DFT results

## tetragonal Pd₄Se (space group No. 114), (001)-oriented surface, 8.5 Å film
DFT (PBEsol) results
DOS near EF (about ±0.2 eV): 0.718 states/eV per atom

## orthorhombic SiC₃ (space group No. 42)
DFT (LDA) results
cell volume per atom: 8.2 A^3/atom

## trigonal HfSSe (space group No. 156), ultrathin sheet, 3 layers
PBE+D3(BJ) results
calculated Eg (direct): 1.537 eV

## AlCu (space group R-3m), (11-20) surface, 8.2 Å film
DFT (PBEsol) results
γ_surf: 1.36 J/m²

## cubic Hf₄C₃N (space group No. 221), neutral O interstitial, 32-atom cell, from the pure elements
DFT (LDA) results
remark: doubtful: it includes the strain energy of another functional's geometry
ΔEf: -0.24 eV

## 1T-HfS₂ (space group No. 164), ultrathin sheet, 3 layers
PBE+D3(BJ) results
CBM depth below vacuum: 5.23 eV

## monoclinic Sb₂AsS₂ (space group No. 12), neutral Sb-on-As antisite defect, 30-atom cell
optB88-vdW results
remark: doubtful: the average over energy may be far from the value at the Fermi level itself, and can even change the other way
DOS near EF (about ±0.4 eV): 0.031 states/eV per atom

## orthorhombic PdSe₂ (space group No. 61), Bi substituting for Se, 1 in 16
PET-OMAD-S (machine-learned potential) results
remark: doubtful: it includes the strain energy of another functional's geometry
energy of substitution: -0.09 eV

## monoclinic Li₃InCo₂O₆ (space group No. 12)
revPBE results
Debye temperature ΘD from the average sound velocity: 524.0 K

## Hf3TiSi2Ge2 (space group Fmmm)
DFT (PBE) results
cell volume per atom: 17.7 A^3/atom

## Mg6AuAg (space group P4/mmm), neutral Ag vacancy, 32-atom cell
DFT (PBEsol) results
mean outward displacement of first-shell atoms from the defect site: 0.051 angstrom
maximum atomic displacement in the host lattice: 0.097 angstrom

## SnGeSe4 (space group P2/m)
PBE+D3(BJ) results
calculated energy gap: 0.00 eV

## monoclinic IrMoO₅ (space group No. 6)
PET-MAD-S 1.6 (machine-learned potential) results
cell volume per atom: 12.9 A^3/atom

## hexagonal close-packed Ru, (0001)-oriented surface, 4.3 Å film
DFT (PBE) results
DOS near EF (about ±0.2 eV): 1.419 states/eV per atom

## monoclinic TiGeSi (space group No. 15), (001)-oriented surface, 8.6 Å film
DFT (LDA) results
remark: doubtful: it includes the strain energy of another functional's geometry
γ_surf: 2.04 J/m²

## cubic NbC, (001)-oriented surface, 4.4 Å film
DFT (r2SCAN) results
γ_surf: 1.64 J/m²
experiment: NbC (Fm-3m): mean surface energy = 2.35 J/m²

## orthorhombic ordered Sc₀.₇₅In₀.₂₅N (space group No. 47), neutral Li interstitial, 32-atom cell
DFT (r2SCAN) results
remark: doubtful
total magnetic moment per cell: 0.182 μ_B
largest local spin magnetic moment μ_spin: 0.016 μ_B

## Nb (space group Im-3m), neutral B interstitial, 32-atom cell, from the pure elements
DFT (PBE) results
ΔEf: 0.09 eV

## Mg4Ti2SiGeO12 (space group R3)
DFT (r2SCAN) results
electron band mass: 1.71 m_e

## InGaP2 (space group R3m), Pb substituting for In (site 1 of 2), 1 in 8
PBE+D3 results
remark: doubtful: it includes the strain energy of another functional's geometry
energy of substitution: 1.52 eV

## Co2NiSi6 (space group Immm)
DFT (r2SCAN) results
DOS near EF (about ±0.2 eV): 0.228 states/eV per atom

## monoclinic PbSiCSn (space group No. 8)
DFT (PBE) results
ΔHf: 0.61 eV per atom

## tolbachite (CuCl₂)
PBE+D3(BJ) results
unit-cell edge length a: 6.836 angstrom
unit-cell parameter b: 3.316 angstrom
c: 6.538 angstrom
density: 3.455 g/cm^3
average distance from each atom to its closest neighbor: 2.284 angstrom
conventional-cell β: 119.3 degrees
experiment: a = 6.904, b = 3.3, c = 6.824 Å (298 K, powder X-ray diffraction, on the paper's own axes), density = 3386 kg/m³ (298 K)

## Sr2H3I (space group P-3m1)
DFT (PBE) results
ΔHf: -0.89 eV per atom